Calculated properties

GGA-PBEsol run on FeS (iron monosulfide), nanosheet, lattice parameters set to FeSe values (remark: doubtful) finished: lowest optical phonon frequency at Γ (imaginary shown as negative) = 257.5 1/cm
GGA-PBE run on orthorhombic ordered HfSn0.5Ge0.5O4 (Immm, #71), -0.8% (001) biaxial strain finished: volume per atom = 11.9 Å^3/atom
GLLB-SC run on trigonal ordered Mg0.5Zn0.5Te (P3m1, #156), +2.4% (0001) biaxial strain finished: me* = 0.16 m_e
PBE+U run on CaTlFeF6 (P-31c) finished: volume per atom = 16.1 Å^3/atom
MACE-MPA-0 (machine-learned potential) run on orthorhombic Ce1 Ni1 Si2 (Cmcm, #63), -2% (001) biaxial strain finished: volume per atom = 16.7 Å^3/atom
GGA-PBEsol run on Co2PtPd (Pmmm) finished: volume per atom = 12.8 Å^3/atom
DFT-LDA run on half-Heusler ZrNiSn (F-43m), +2% biaxial strain in the (001) plane, other dimensions held (remark: without LO-TO splitting) finished: maximum zone-center phonon frequency (no LO-TO splitting) = 217 1/cm
PET-OMat-S (machine-learned potential) run on GeSe (germanium(II) selenide), nanosheet, biaxial strain ε∥ = +1.5% (remark: without LO-TO splitting) finished: maximum zone-center phonon frequency (no LO-TO splitting) = 235 1/cm
SevenNet-l3i5 (machine-learned potential) run on MnCoFe3Ni3 (P-4m2) (remark: not the ground state) finished: heat of formation = 0.00 eV atom⁻¹
DFT-LDA run on tetragonal Al8 Co1 Y2 (P4/mmm, #123) (remark: doubtful: it includes the strain energy of another functional's geometry) finished: heat of formation = -0.49 eV atom⁻¹
SevenNet-0 (machine-learned potential) run on rutile-type chromium(IV) oxide, uniaxially strained by +0.5% along [001] finished: volume per atom = 10.1 Å^3/atom; vs experiment: unstrained CrO2 (P42/mnm): volume = 9.50 Å³/atom (diffraction)
MACE-MPA-0 (machine-learned potential) run on tetragonal La1 Na2 Nd1 O4 (I-4m2, #119), uniaxially strained by +1% along [110] finished: elastic strain energy = 0.700 meV per atom, stress along the uniaxial loading direction (positive for tension) = 1.390 GPa